Computed values

Task: estimate the r2SCAN meta-GGA result for CsMo3S3 (P63/m).
Answer: formation energy -0.98 eV per atom

Task: estimate the r2SCAN meta-GGA result for Cu3Au-type PdCu₃.
Answer: formation energy -0.10 eV per atom

Q: What does r2SCAN meta-GGA give for silver(II) fluorosulfate (P2₁/c, No. 14)?
A: The formation energy is -1.32 eV per atom.

Q: What does r2SCAN meta-GGA give for CuAl2-type diiron boride?
A: The formation energy is -0.24 eV per atom.
In the lab, it shows a formation enthalpy of -17 kcal/mol (298 K).

Q: What does r2SCAN+rVV10 give for Bi₂WO₄(TeO₃)₂ (C2/c, No. 15)?
A: The formation energy is -1.60 eV per atom.

Task: estimate the r2SCAN meta-GGA result for Rb2Al2Sb2O7 (P-3m1).
Answer: formation energy -2.33 eV per atom

Q: What does r2SCAN meta-GGA give for WC-type vanadium nitride?
A: The formation energy is -1.35 eV per atom.
Experiment gives VN (Fm-3m) a formation enthalpy of -52 kcal/mol (298 K).

Task: estimate the r2SCAN meta-GGA result for ammonium beryllium phosphate (Pna2₁, No. 33).
Answer: formation energy -1.67 eV per atom

Task: estimate the r2SCAN+U result for Sr₃CuFe₂O₈ (Pmm2, No. 25).
Answer: formation energy -2.17 eV per atom

Q: What does r2SCAN+U give for Li₂NiO₂ (Immm, No. 71)?
A: The formation energy is -1.66 eV per atom.

Q: What does r2SCAN meta-GGA give for NaVO2F2 (P21)?
A: The formation energy is -2.82 eV per atom.

Task: estimate the r2SCAN meta-GGA result for La₂Cu₂O₂TeSe (P4mm, No. 99).
Answer: formation energy -2.15 eV per atom

Q: What does r2SCAN meta-GGA give for Cd₂OS (I4̄2d, No. 122)?
A: The formation energy is -0.96 eV per atom.

Q: What does r2SCAN meta-GGA give for LaGaTeO₆ (P3̄1c, No. 163)?
A: The formation energy is -2.24 eV per atom.

Task: estimate the r2SCAN+U result for spinel manganese chromite.
Answer: formation energy -2.34 eV per atom

Q: What does r2SCAN meta-GGA give for Y₄CrOS₆ (Pmn2₁, No. 31)?
A: The formation energy is -2.33 eV per atom.

Q: What does r2SCAN meta-GGA give for inverse spinel Mg2TiO4 (Imma)?
A: The formation energy is -3.14 eV per atom.
Experiment gives Mg2TiO4 (alloy, Fd-3m) a formation enthalpy of -2163 kJ/mol (298 K, quoted from thermochemical tables).

Q: What does r2SCAN+U give for orthorhombic FeAlO₃?
A: The formation energy is -2.53 eV per atom.

Task: estimate the r2SCAN+U result for Ge₂MoO₆ (C2/c, No. 15).
Answer: formation energy -1.85 eV per atom

Task: estimate the r2SCAN meta-GGA result for barium aluminum tantalate (Fm3̄m, No. 225).
Answer: formation energy -3.30 eV per atom

Q: What does r2SCAN meta-GGA give for Cu3Zn(OH)6Cl2 (R-3m)?
A: The formation energy is -1.03 eV per atom.

Q: What does r2SCAN meta-GGA give for strontium nitride hydride (R3̄m, No. 166)?
A: The formation energy is -0.77 eV per atom.

Q: What does r2SCAN meta-GGA give for praseodymium oxysulfide (P3̄m1, No. 164)?
A: The formation energy is -3.33 eV per atom.
Experimentally, it has a formation enthalpy of -1743 kJ/mol (powder, average of compiled experimental values).

Task: estimate the r2SCAN meta-GGA result for Ca₄Cu₃Zn₂P₅ (P6₃/mmc, No. 194).
Answer: formation energy -0.94 eV per atom

Task: estimate the r2SCAN meta-GGA result for KLiZnO₂ (C2/m, No. 12).
Answer: formation energy -1.71 eV per atom

Q: What does r2SCAN meta-GGA give for Mg₄B₆O₁₂S (I4̄3m, No. 217)?
A: The formation energy is -2.68 eV per atom.

Q: What does r2SCAN meta-GGA give for CdZnO₂ (Pmn2₁, No. 31)?
A: The formation energy is -1.38 eV per atom.

Task: estimate the r2SCAN meta-GGA result for Ba₂LuBiO₆ (R3̄, No. 148).
Answer: formation energy -2.68 eV per atom

Task: estimate the r2SCAN meta-GGA result for Sc₅CCl₈ (C2/m, No. 12).
Answer: formation energy -2.12 eV per atom

Q: What does r2SCAN+U give for NaFe(SO4)F·2H2O (P21/m)?
A: The formation energy is -1.62 eV per atom.

Q: What does r2SCAN meta-GGA give for AlCr3VSe8 (R3m)?
A: The formation energy is -0.87 eV per atom.

Q: What does r2SCAN+U+rVV10 give for CsVBr₃ (P6₃/mmc, No. 194)?
A: The formation energy is -1.62 eV per atom.